Computed values

| formula | symmetry | case | method | result | lab value |
|---|---|---|---|---|---|
| LiGaO₂ | Pna2₁ | - | HSE06 | mean atomic volume 10.8 Å3/atom | volume 10.75 Å³/atom (diffraction) |
| Na2TeCl6 | R-3 | - | r2SCAN+rVV10 | net magnetization 0.00 Bohr magnetons per atom | - |
| LiNiFeO₄ | Imma | - | r²SCAN | maximum altermagnetic spin splitting 0.38 eV; average altermagnetic (AM) splitting of opposite-spin bands 0.037 eV; altermagnetic (AM) stabilisation energy ΔE = min(E_non-AM) − min(E_AM) 65.4 meV per magnetic atom | - |
| NaBF₄ | I4̄ | - | r²SCAN | mean atomic volume 21.8 Å3/atom | NaBF4 (Cmcm): volume 12.11 Å³/atom (diffraction) |
| Sr2MnAlO5 | Ima2 | - | r²SCAN | G 64 GPa; elastic modulus (E) 165 GPa | - |
| CoPSe | Pca2₁ | - | HSE06 | calculated minimum direct band gap 2.10 eV | - |
| BaOs2O6 | P-31m | temperature: 1600 | PET-OMat | average linear CTE (300–1600 K, MD with a universal MLIP) 7.2 ×10⁻⁶ K⁻¹; thermal expansion anisotropy (max − min over the cell axes) from 300 K to 1600 K in MD with a universal interatomic potential 31.3 ×10⁻⁶ K⁻¹ | - |
| LiIO₄ | Cmmm | - | r²SCAN | mean atomic volume 11.1 Å3/atom | LiIO4 (P21/c): volume 14.40 Å³/atom (diffraction) |